formula & space group & system & functional & cell volume per atom [Å3/atom] & experiment \\
\hline
Ag2BeGeS4 & I-4 & - & r2SCAN & 20 & - \\
GeTe7S8O32 & P1 & - & HSE06 & 15 & - \\
BaGe3SiO9 & P-6c2 & - & r2SCAN & 14 & - \\
Pd6PtZn2 & P42/mnm & - & r2SCAN & 15 & - \\
Ho2V2O7 & Fd-3m & - & r²SCAN+rVV10 & 11 & - \\
Ti(SeO3)2 & P-3 & NM calculation & r2SCAN & 15 & Ti(SeO3)2 (P21/c): volume 13.75 Å³/atom (diffraction) \\
La2Ni3IrSn4 & P4mm & - & r2SCAN & 21 & - \\
FeZn2 & Cmcm & - & r2SCAN & 13 & - \\
LaBr2F & P63/mmc & - & r2SCAN & 28 & - \\
ScIr2 & P63/mmc & no spin & r2SCAN & 17 & ScIr2 (Fd-3m): volume 16.53 Å³/atom (diffraction) \\
Ag2CdGeS4 & Pna21 & - & HSE06 & 23 & - \\
Ti5In2C3 & R-3m & - & r2SCAN & 14 & - \\